{"formula": "HfV4C5", "sg": "R-3m", "xc": "SevenNet-l3i5 (machine-learned potential)", "Hill shear modulus [GPa]": 152.3, "E_VRH [GPa]": 389.1, "second-order elastic constant C11 [GPa]": 490.8, "second-order elastic constant C12 [GPa]": 198.2, "second-order elastic constant C13 [GPa]": 205.8, "second-order elastic constant C33 [GPa]": 424.0}
{"formula": "IrAuS4", "sg": "P2/m", "xc": "DFT (PBEsol)", "Hill shear modulus [GPa]": 47.42, "E_VRH [GPa]": 114.1, "Poisson's ratio (Hill)": 0.203, "speed of sound (longitudinal, polycrystalline) [km s⁻¹]": 4.026, "transverse wave speed c_T in a polycrystalline solid [km s⁻¹]": 2.457}
{"formula": "ordered Sn0.5Ge0.5O2", "sg": "Cmmm", "xc": "rigid-ion Morse (force field)", "Hill shear modulus [GPa]": 136.7, "E_VRH [GPa]": 346.2, "Poisson's ratio (Hill)": 0.267, "speed of sound (longitudinal, polycrystalline) [km s⁻¹]": 8.040, "transverse wave speed c_T in a polycrystalline solid [km s⁻¹]": 4.535, "Debye temperature Θ_D from the average sound velocity [K]": 683.0}
{"formula": "Zn2Sn2SiO8", "sg": "C2/m", "xc": "MACE-MPA-0 (machine-learned potential)", "Hill shear modulus [GPa]": 33.99, "E_VRH [GPa]": 87.58, "Poisson's ratio (Hill)": 0.288, "speed of sound (longitudinal, polycrystalline) [km s⁻¹]": 4.745, "transverse wave speed c_T in a polycrystalline solid [km s⁻¹]": 2.588, "Debye temperature Θ_D from the average sound velocity [K]": 363.7}
{"formula": "Ir3AgCu2Al2", "sg": "Pmmm", "xc": "MACE-MPA-0 (machine-learned potential)", "Hill shear modulus [GPa]": 73.69, "E_VRH [GPa]": 197.3, "Poisson's ratio (Hill)": 0.339, "speed of sound (longitudinal, polycrystalline) [km s⁻¹]": 4.815, "transverse wave speed c_T in a polycrystalline solid [km s⁻¹]": 2.379, "Debye temperature Θ_D from the average sound velocity [K]": 331.5}
{"formula": "AlGaS3", "sg": "Pmm2", "xc": "PET-OMAD-S (machine-learned potential)", "Hill shear modulus [GPa]": 19.41, "E_VRH [GPa]": 48.16, "Poisson's ratio (Hill)": 0.241, "speed of sound (longitudinal, polycrystalline) [km s⁻¹]": 4.344, "transverse wave speed c_T in a polycrystalline solid [km s⁻¹]": 2.538, "Debye temperature Θ_D from the average sound velocity [K]": 302.5}
{"formula": "ScSiGe", "sg": "Cmcm", "xc": "PET-MAD-S 1.6 (machine-learned potential)", "Hill shear modulus [GPa]": 42.92, "E_VRH [GPa]": 110.3, "Poisson's ratio (Hill)": 0.285, "speed of sound (longitudinal, polycrystalline) [km s⁻¹]": 5.577, "transverse wave speed c_T in a polycrystalline solid [km s⁻¹]": 3.060, "Debye temperature Θ_D from the average sound velocity [K]": 390.5}
{"formula": "CO2", "sg": "Cmce", "xc": "DFT-LDA", "Hill shear modulus [GPa]": 6.86, "E_VRH [GPa]": 17.97, "Poisson's ratio (Hill)": 0.310, "observed": "CO2 (Pa-3): Poisson's ratio = 0.26 (80 K); CO2 (solid, Pa-3): Young's modulus = 13.12 GPa (80 K)"}
{"formula": "CuHg2GaS4", "sg": "I-42m", "xc": "r2SCAN meta-GGA", "Hill shear modulus [GPa]": 22.24, "E_VRH [GPa]": 60.28, "second-order elastic constant C11 [GPa]": 85.88, "second-order elastic constant C12 [GPa]": 57.78, "second-order elastic constant C13 [GPa]": 61.59}
{"formula": "La2GaTe", "sg": "Cmcm", "xc": "PET-MAD-S 1.6 (machine-learned potential)", "Hill shear modulus [GPa]": 21.58, "E_VRH [GPa]": 56.60, "Poisson's ratio (Hill)": 0.311, "speed of sound (longitudinal, polycrystalline) [km s⁻¹]": 3.536, "transverse wave speed c_T in a polycrystalline solid [km s⁻¹]": 1.850, "Debye temperature Θ_D from the average sound velocity [K]": 195.5}
{"formula": "ZrRu2Si3", "sg": "I4/mmm", "xc": "MACE-MPA-0 (machine-learned potential)", "Hill shear modulus [GPa]": 34.38, "E_VRH [GPa]": 95.42, "second-order elastic constant C11 [GPa]": 208.8, "second-order elastic constant C12 [GPa]": 81.68, "second-order elastic constant C13 [GPa]": 120.9, "second-order elastic constant C33 [GPa]": 221.8}
{"formula": "TiAg2Al", "sg": "P4/mmm", "xc": "MACE-MPA-0 (machine-learned potential)", "Hill shear modulus [GPa]": 31.05, "E_VRH [GPa]": 84.77, "second-order elastic constant C11 [GPa]": 134.2, "second-order elastic constant C12 [GPa]": 75.10, "second-order elastic constant C13 [GPa]": 102.7, "second-order elastic constant C33 [GPa]": 116.5}
{"formula": "CuInTe2", "sg": "I-42d", "xc": "r2SCAN meta-GGA", "Hill shear modulus [GPa]": 21.69, "E_VRH [GPa]": 56.73, "second-order elastic constant C11 [GPa]": 67.21, "second-order elastic constant C12 [GPa]": 40.51, "second-order elastic constant C13 [GPa]": 40.04, "observed": "Young's modulus = 64 GPa (chalcopyrite, ultrasound)"}
{"formula": "Y2Pd6In", "sg": "P-3m1", "xc": "HSE06 hybrid DFT", "Hill shear modulus [GPa]": 20.74, "E_VRH [GPa]": 58.66, "second-order elastic constant C11 [GPa]": 176.6, "second-order elastic constant C12 [GPa]": 81.28, "second-order elastic constant C13 [GPa]": 95.52, "second-order elastic constant C33 [GPa]": 134.5}
{"formula": "VAg5", "sg": "P2/m", "xc": "SevenNet-0 (machine-learned potential)", "Hill shear modulus [GPa]": 24.14, "E_VRH [GPa]": 66.95, "Poisson's ratio (Hill)": 0.386, "speed of sound (longitudinal, polycrystalline) [km s⁻¹]": 3.728, "transverse wave speed c_T in a polycrystalline solid [km s⁻¹]": 1.604, "Debye temperature Θ_D from the average sound velocity [K]": 208.2}
{"formula": "Na3LuCl6", "sg": "R-3", "xc": "WC", "Hill shear modulus [GPa]": 9.60, "E_VRH [GPa]": 24.97, "second-order elastic constant C11 [GPa]": 30.88, "second-order elastic constant C12 [GPa]": 14.62, "second-order elastic constant C13 [GPa]": 15.37}